- rock-salt lead monosulfide, external pressure of 3 GPa: PBE (remark: doubtful: the gap is so narrow that the bands may be inverted) mean electron mass 0.13 m_e; vs expt.: PbS (Fm-3m) at ambient pressure: electron mass = 0.1 m_e
- Pb3ZrHf2O9 [P4mm]: MACE-MPA-0 (machine-learned potential) (remark: doubtful: it includes the strain energy of another functional's geometry) energy of formation -2.67 eV/atom
- GaB5N3P3 [P3m1], external pressure of 1.5 GPa: GFN1-xTB (tight binding) volume 10.1 Å³/atom
- Ge4Si3C3 [R3m], at 3 GPa: rev-vdW-DF2 volume 15.9 Å³/atom
- GaF3 [R-3c], on the lattice of AlF3: PBEsol computed smallest direct gap 5.281 eV; vs expt.: unstrained GaF3 (R-3c): band gap = 9.8 eV
- Cd4P2Se [P-6m2]: PET-OMAD-S (machine-learned potential) energy of formation -0.09 eV/atom
- TaWGe2Si2 [C2/m], +2% biaxial strain in the (010) plane: PBEsol longest distance from Si to its first shell of neighbours 2.794 Å, strain normal to the (010) plane -1.655 %
- zinc-blende gallium bismide [F-43m]: PBEsol lattice constant a 6.332 Å, density 7.292 g/cm³, mean distance to the nearest neighbour 2.742 Å
- ordered Hf0.5Zr0.5BiBr, 2D sheet: PBE density of states within about 0.2 eV of the Fermi level 0.522 states/eV per atom
- titanium(IV) oxide(B) [C2/m]: PBE volume 12.2 Å³/atom; vs expt.: TiO2 (P42/mnm): volume = 10.39 Å³/atom (diffraction)
- Co6Pd [C2/m], -1% equibiaxial strain in (100): PBEsol lattice constant a 7.984 Å, lattice constant b 3.501 Å, lattice constant c 5.536 Å, density 9.959 g/cm³, mean distance to the nearest neighbour 2.412 Å, shortest distance from Pd to its first shell of neighbours 2.518 Å
- ordered ZnSe0.75Te0.25 [Pmm2]: PBE0 computed band gap 2.42 eV
- Ga3PAs2 [Cm], chemically ordered, Imm2: GFN1-xTB (tight binding) energy relative to the Cm order -0.866 meV/atom
- ordered WS1.5Te0.5 [Pmc21], ε = -3.6% along [100], all other strain components zero: PBE+D3(BJ) lowest optical phonon at the zone centre (negative if imaginary) 29.78 cm⁻¹, mean electronic relative permittivity 13.31, long-wavelength refractive index (mean over directions) 3.649
- Cs2TiBr3I3 [R3m]: SevenNet-l3i5 (machine-learned potential) lowest optical phonon at the zone centre (negative if imaginary) 19.32 cm⁻¹
- InBN2 [P3m1]: LDA volume 10.0 Å³/atom
- TiSiC2 [P3m1]: PET-OMAD-S+D3(BJ) (machine-learned potential) bulk modulus 187 GPa
- SiO2 [C2], -2% biaxial strain in the (001) plane: non-SCC DFTB (tight binding) volume 15.8 Å³/atom; vs expt.: unstrained SiO2 (P3121): volume = 12.58 Å³/atom (diffraction)
- bridgmanite (magnesium metasilicate) [Pnma]: RPBE (remark: doubtful: it includes the strain energy of another functional's geometry) energy relative to the Pbcn structure 266.5 meV/atom
- InGaN2 [Cm], +3% uniaxial strain along [100]: HSE06@PBE computed band gap 1.13 eV; vs expt.: In0.5Ga0.5N (alloy, wurtzite, P63mc): band gap = 1.75 eV (film, 295 K, optical absorption)
- Nb4Ta2C3 [C2/m]: PET-OMAD-S (machine-learned potential) bulk modulus 201 GPa
- LaAgBiSb [P4/nmm]: PBE energy of formation -0.69 eV/atom
- CsKNO8I [I-4m2]: LAK computed band gap 0.00 eV
- HfW2Ta3N6 [Pmm2]: MACE-MPA-0 (machine-learned potential) energy of formation -0.79 eV/atom
- Sr2HfSnO6 [C2/m], external pressure of 1.5 GPa: PBE mean electron mass 0.39 m_e
- Ba2Mn6O13 [C2/m]: r2SCAN computed gap between filled and empty bands at the mesh's k-points, which can be wider than the band gap (0 if under 0.1 eV) 0.00 eV
- HfZr3O8 [Pmm2], +3% biaxial strain in the (010) plane: PET-OMat-S (machine-learned potential) energy relative to the unstrained cell 14.38 meV/atom, mean in-plane stress, positive in tension 5.778 GPa
- white tin (elemental tin), +3% equibiaxial strain in (001): TPSS density of states within about 0.2 eV of the Fermi level 0.507 states/eV per atom, mean Fermi velocity 12.61 10⁵ m/s, mean in-plane stress, positive in tension 2.712 GPa
- ScAlN2 [Pmc21], Pm order with 67% unlike pairs: PBE volume 12.4 Å³/atom
- α-cesium fluorosulfinate [Pnma], -3% equibiaxial strain in (001): PBEsol volume 21.2 Å³/atom
- theta-aluminum(III) oxide: revPBE+D3(BJ) volume 9.3 Å³/atom; vs expt.: volume = 9.37 Å³/atom (diffraction)
- ordered Ge0.25Si0.75 [P-4m2]: PBEsol volume 20.6 Å³/atom